ScPtCo2 [P4/mmm], spins up-up-down-down by HISS -> computed band-gap energy 0.00 eV
Si7C6Ge [R3m], at 3 GPa by r2SCAN-L (remark: doubtful: the average over energy may be far from the value at the Fermi level itself, and can even change the other way) -> electronic DOS in a window of about ±0.4 eV centered on the Fermi energy 0.117 states/eV per atom
LiMgIr$_{8}$Zn$_{2}$Ga$_{4}$ [I4/mmm] by r²SCAN -> electronic DOS in a window of about ±0.4 eV centered on the Fermi energy 0.392 states/eV per atom
TaSiC$_{2}$ [Pmm2] by rev-vdW-DF2 -> electronic DOS in a window of about ±0.2 eV centered on the Fermi energy 0.363 states/eV per atom, ⟨v$_{F}$⟩ 3.773 10⁵ m/s
AgZn$_{5}$ [Cmmm] by r²SCAN -> cell length a 3.868 angstrom, lattice parameter b 11.82 angstrom, lattice parameter c 3.837 angstrom, ρ$_{calc}$ 8.233 g/cm^3, average distance from each atom to its closest neighbor 2.695 angstrom, smallest first-neighbour distance of zinc 2.678 angstrom
WNi$_{5}$Al$_{4}$ [P4/mmm], ε$_{biax}$ = +3% in the (001) plane by r²SCAN -> electronic DOS in a window of about ±0.2 eV centered on the Fermi energy 0.607 states/eV per atom, average in-plane stress (tensile positive) 5.292 GPa
Sr2Ca2AsBiO [I4mm], -3% biaxial strain in the (110) plane by PBEsol (remark: doubtful) -> 589 nm extinction coefficient 0.785
AgSn2InTe4 [P2/m] by LAK (remark: doubtful: it includes the strain energy of another functional's geometry) -> formation energy from the elements -0.16 eV/atom
AgInSTe [R3m] by PBEsol -> formation energy from the elements -0.21 eV/atom
HfNbSe$_{2}$Te$_{2}$ [C2/m] by r2SCAN+rVV10 -> electronic DOS in a window of about ±0.2 eV centered on the Fermi energy 0.467 states/eV per atom
Au$_{2}$CdGeS$_{4}$ [Pmn2$_{1}$] by PET-MAD-S 1.6 (machine-learned potential) -> formation energy from the elements -0.33 eV/atom
TiAgAl$_{3}$ [P3m1] by r2SCAN+rVV10 -> electronic DOS in a window of about ±0.2 eV centered on the Fermi energy 0.582 states/eV per atom
La4AsTe7 [P-4m2] by HISS -> cell volume per atom 30.9 Å3/atom
KPH [P1], uniaxial strain ε = +1.5% along [100] by PET-OMat-S (machine-learned potential) -> cell volume per atom 26.5 Å3/atom
GaAlO3 [Pnma], on the lattice of ScAlO3 by r²SCAN -> strong-absorption onset (α = 10 μm⁻¹) 4.173 eV, R at 589 nm 11.48 %, refractive index n (λ = 589 nm) 2.025, 589 nm extinction coefficient 0.000, refractive index n (λ = 193 nm) 2.212, 193 nm extinction coefficient 0.584
HfTiS4 [C2/m] by rev-vdW-DF2 -> cell volume per atom 20.4 Å3/atom
CrRu$_{2}$ZnN [P4/mmm] by PBEsol (remark: doubtful) -> transverse wave speed c$_{T}$ in a polycrystalline solid 3.763 km/s, Debye temperature derived from elastic moduli 544.7 K
CdHfN$_{2}$ [I4$_{1}$/amd] by RS-DDH -> computed minimum direct band gap 2.378 eV, median ħω of optical transitions 5.773 eV
Ga$_{2}$Al$_{2}$N$_{3}$Sb [R3m] by PET-MAD-S 1.6 (machine-learned potential) (remark: doubtful: the cell is unstable against strain in DFT) -> Hill shear modulus 29.05 GPa, E$_{Hill}$ 79.32 GPa, single-crystal elastic constant C11 235.9 GPa, single-crystal elastic constant C12 94.13 GPa, single-crystal elastic constant C13 18.08 GPa, single-crystal elastic constant C33 178.2 GPa
Co$_{5}$Ru$_{4}$Ni [P3m1] by PBEsol (remark: doubtful) -> electronic DOS in a window of about ±0.2 eV centered on the Fermi energy 1.141 states/eV per atom, spin polarization ratio near the Fermi energy -16.15 %
Ga$_{3}$BP$_{4}$ [I$\bar{4}$2m], under an applied pressure of 12 GPa by GLLB-SC -> harmonic average of the effective mass of holes over crystal directions 0.281 m₀
MgYAu2 [P63/mmc] by r²SCAN -> formation energy from the elements -0.84 eV/atom
carbon dioxide (CO$_{2}$) [Pbcn], under an applied pressure of 4 GPa by LDA -> m$_{e}$* 0.79 m₀
ScBiO$_{3}$ [Cc] by PBEsol -> cell volume per atom 13.5 Å3/atom [observed: ScBiO3 (C2): volume = 13.73 Å³/atom (diffraction)]
C$_{4}$H$_{12}$Cl$_{6}$O$_{4}$Ta$_{2}$ [P$\bar{1}$] by MACE-MPA-0+D3(BJ) (machine-learned potential) -> cell volume per atom 14.1 Å3/atom
InGaAl2Sb4 [P222], +1.12% shear strain between [010] and [100] by HSE06 -> electronic DOS in a window of about ±0.2 eV centered on the Fermi energy 0.303 states/eV per atom
UO2F2 [R-3m] by rVV10 -> harmonic average of the effective mass of holes over crystal directions 4.793 m₀
iron monoboride (FeB) [Pnma], spin-parallel state by MS1 -> cell volume per atom 7.9 Å3/atom [observed: FeB (Pnma): volume = 8.23 Å³/atom (300 K, diffraction)]
C$_{18}$H$_{10}$Cl$_{2}$ [P$\bar{1}$] by TASK (remark: doubtful) -> m$_{e}$* 5.10 m₀
Pr3Sn [Pm-3m] by PBEsol -> magnetization M 2.01 Bohr magnetons per atom
NaScSSe [R3m] by PBEsol -> formation energy from the elements -1.68 eV/atom
RuCu$_{3}$Al$_{5}$ [I$\bar{4}$m2], uniaxial strain ε = -1.2% along [100] by PBEsol -> cell volume per atom 15.3 Å3/atom